DFT results

Ca2Ni2Cu [Immm] / AM05 / average DOS within approximately ±0.2 eV of the Fermi level 0.491 states/eV per atom
orthorhombic Mo3B4 [Immm, no. 71], on the lattice of Cr3B4 / hybrid DFT (HSE06) / calculated band gap 0.00 eV
hexagonal TiO2 [P63/mmc, no. 194], at 2 GPa / DFT-PBEsol / lattice parameter a 5.865 Å / length of lattice vector c 9.556 Å / crystal density 1.864 g/cc / average nearest-neighbour interatomic distance 1.794 Å / minimum distance from O to its nearest neighbors 1.794 Å / distance from oxygen to the furthest atom in its first coordination sphere 1.794 Å [expt.: TiO2 (rutile, P42/mnm) at ambient pressure: density = 4.25 g/cm³ (synthetic)]
tetragonal Pt4Cd3Al [I4/mmm, no. 139], on the lattice of Pt4Zn3Al / DFT-PBEsol / average DOS within approximately ±0.2 eV of the Fermi level 0.212 states/eV per atom / GH 102.0 GPa / Young's modulus E in the Hill approximation 278.4 GPa / second-order elastic constant C11 443.3 GPa / second-order elastic constant C12 257.6 GPa / second-order elastic constant C13 315.8 GPa
orthorhombic CaMg [Pnma, no. 62] / optPBE-vdW / average DOS within approximately ±0.2 eV of the Fermi level 0.759 states/eV per atom
cubic MgSr [Pm-3m, no. 221] / DFT (r2SCAN) / second-order elastic constant C44 20.88 GPa / longitudinal sound velocity vl (polycrystalline) 3.896 km/s / speed of sound (shear waves, polycrystal) 2.283 km/s / Debye temperature from elastic constants 226.2 K
rhombohedral ScBiS3 [R3c, no. 161], +2% biaxial strain in the (0001) plane / SCAN+rVV10 / hole conductivity effective mass (directional harmonic mean) 1.027 mₑ
rhombohedral Ag9Al5Ga [R3, no. 146] / hybrid DFT (HSE06) / formation energy 0.00 eV/atom
tetragonal PbTaNO2 [P4mm, no. 99] / HISS+SOC / calculated lowest direct band-gap energy E_dir 2.624 eV / hole conductivity effective mass (directional harmonic mean) 0.324 mₑ
tetragonal NpOI [P4/nmm, no. 129] / rVV10 / total magnetic moment per atom 1.33 Bohr magnetons per atom
tetragonal TiRu2Ni [P4/mmm, no. 123] / rMS-RPBEl / formation energy -0.31 eV/atom
triclinic C12H12Br12 [P-1, no. 2] / rVV10 (remark: doubtful) / hole conductivity effective mass (directional harmonic mean) 4.030 mₑ
trigonal IrPt6Ag3 [P3m1, no. 156] / TM / calculated band gap 0.00 eV
monoclinic La3LuTe2SeS [Pm, no. 6] / MACE-MPA-0 (machine-learned potential) / mean atomic volume 28.7 Å³ per atom
tetragonal InBiTa2O8 [I-4, no. 82] / DFT (r2SCAN) / CBM effective mass 1.00 mₑ
rhombohedral K2CdSnI6 [R3, no. 146] / DFT-PBEsol / Debye temperature from elastic constants 107.5 K
monoclinic Te2SeSO8 [Cm, no. 8] / TASK / hole conductivity effective mass (directional harmonic mean) 3.583 mₑ
orthorhombic U4B3C5 [Pmm2, no. 25] / SG4 / average DOS within approximately ±0.4 eV of the Fermi level 1.141 states/eV per atom
monoclinic Mn2SiGe [P21, no. 4], +0.8% biaxial strain in the (001) plane / DFT-PBEsol / average DOS within approximately ±0.2 eV of the Fermi level 0.698 states/eV per atom / electron spin polarization in an energy window around EF -41.53 % / largest atomic spin magnetic moment 1.109 μB / strain-induced change in total energy 2.021 meV atom⁻¹ / average in-plane stress (σxx + σyy)/2 (tensile > 0) 3.347 GPa
monoclinic HfTaNbWC4 [Cm, no. 8], -1.5% uniaxial strain along [001] / DFT (r2SCAN) / distance from tantalum to the furthest atom in its first coordination sphere 2.243 Å / strain averaged over the two transverse directions 0.360 %
rhombohedral Co2Pb5 [R-3m, no. 166] / DFT (r2SCAN) / average DOS within approximately ±0.2 eV of the Fermi level 0.607 states/eV per atom / GH 23.23 GPa / Young's modulus E in the Hill approximation 62.59 GPa / second-order elastic constant C11 95.62 GPa / second-order elastic constant C12 52.66 GPa / second-order elastic constant C13 52.65 GPa
Mg2ZrCu [P4/mmm] / HSE12s / calculated band gap 0.00 eV
monoclinic K2Ti4O9 [C2/m, no. 12] / hybrid DFT (HSE06) / lattice parameter a 18.55 Å / lattice parameter b 3.765 Å / length of lattice vector c 12.01 Å / crystal density 3.427 g/cc / average nearest-neighbour interatomic distance 1.937 Å / interaxial angle β in the conventional cell 107.0 ° [expt.: a = 18.25, b = 3.79, c = 12.01 Å (on the paper's own axes)]
tetragonal CsV2S2O [P4/mmm, no. 123] / hybrid DFT (HSE06) / calculated band gap 0.00 eV